[PBEsol] Nb₂SnO₆ [#164]: density = 6.563 g/cm³, mean distance to the nearest neighbour = 2.055 Å, lattice constant a = 3.610 Å, lattice constant c = 8.978 Å, mean distance from the Sn site to its 8 nearest neighbours = 2.474 Å
[PBE] InSbO₂S₂ [#65]: density = 5.094 g/cm³, mean distance to the nearest neighbour = 2.221 Å, lattice constant a = 6.761 Å, lattice constant b = 9.141 Å, lattice constant c = 3.510 Å, mean distance from the Sb site to its 2 nearest neighbours = 2.066 Å
[PBE] WAl [#166]: density = 11.10 g/cm³, mean distance to the nearest neighbour = 2.794 Å, lattice constant a = 2.835 Å, lattice constant c = 13.59 Å, mean distance from the W site to its 12 nearest neighbours = 2.815 Å
[PBEsol] LaRu₂P₂ [#139]: density = 7.849 g/cm³, mean distance to the nearest neighbour = 2.495 Å, lattice constant a = 4.016 Å, lattice constant c = 10.57 Å, mean distance from the Ru site to its 4 nearest neighbours = 2.317 Å; vs lab value: a = 4.025, c = 10.662 Å (ThCr2Si2-type tetragonal, powder X-ray diffraction)
[r²SCAN+D3(BJ)] Ca₂N [#166]: density = 2.212 g/cm³, mean distance to the nearest neighbour = 2.417 Å, lattice constant a = 3.583 Å, lattice constant c = 19.07 Å, mean distance from the Ca site to its 3 nearest neighbours = 2.417 Å; vs lab value: a = 3.627, c = 18.972 Å (298 K, diffraction)
[PBEsol] NaTaO₃ [#161]: density = 7.039 g/cm³, mean distance to the nearest neighbour = 2.051 Å, lattice constant a = 5.500 Å, lattice constant c = 13.61 Å, mean distance from the Na site to its 6 nearest neighbours = 2.561 Å; vs lab value: NaTaO3 (perovskite type, Pnma): density = 7.119 g/cm³ (X-ray cell volume)
[r2SCAN] KSrNbPO₆ [#216]: density = 5.291 g/cm³, mean distance to the nearest neighbour = 1.952 Å, lattice constant a = 7.578 Å, mean distance from the P site to its 6 nearest neighbours = 1.727 Å
[PBEsol] TlKPb₂I₆ [#123]: density = 4.915 g/cm³, mean distance to the nearest neighbour = 3.342 Å, lattice constant a = 6.201 Å, lattice constant c = 12.47 Å, mean distance from the Tl site to its 12 nearest neighbours = 4.251 Å
[PBE] MoNb₂N₃ [#164]: density = 8.462 g/cm³, mean distance to the nearest neighbour = 2.190 Å, lattice constant a = 3.126 Å, lattice constant c = 15.02 Å, mean distance from the Mo site to its 6 nearest neighbours = 2.189 Å
[PBE] Mn₃CoN [#160]: density = 7.264 g/cm³, mean distance to the nearest neighbour = 1.791 Å, lattice constant a = 5.272 Å, lattice constant c = 6.774 Å, mean distance from the Mn site to its first shell of neighbours = 1.798 Å
[PBEsol] FePt₂Li [#123] (remark: not the ground state): density = 14.21 g/cm³, mean distance to the nearest neighbour = 2.605 Å, lattice constant a = 3.944 Å, lattice constant c = 3.404 Å, mean distance from the Li site to its 12 nearest neighbours = 2.666 Å
[PBEsol] Ir2GeSi [Pmn21]: density = 13.66 g/cm³, mean distance to the nearest neighbour = 2.448 Å, lattice constant a = 3.400 Å, lattice constant b = 5.562 Å, lattice constant c = 6.239 Å, mean distance from the Ir site to its 10 nearest neighbours = 2.677 Å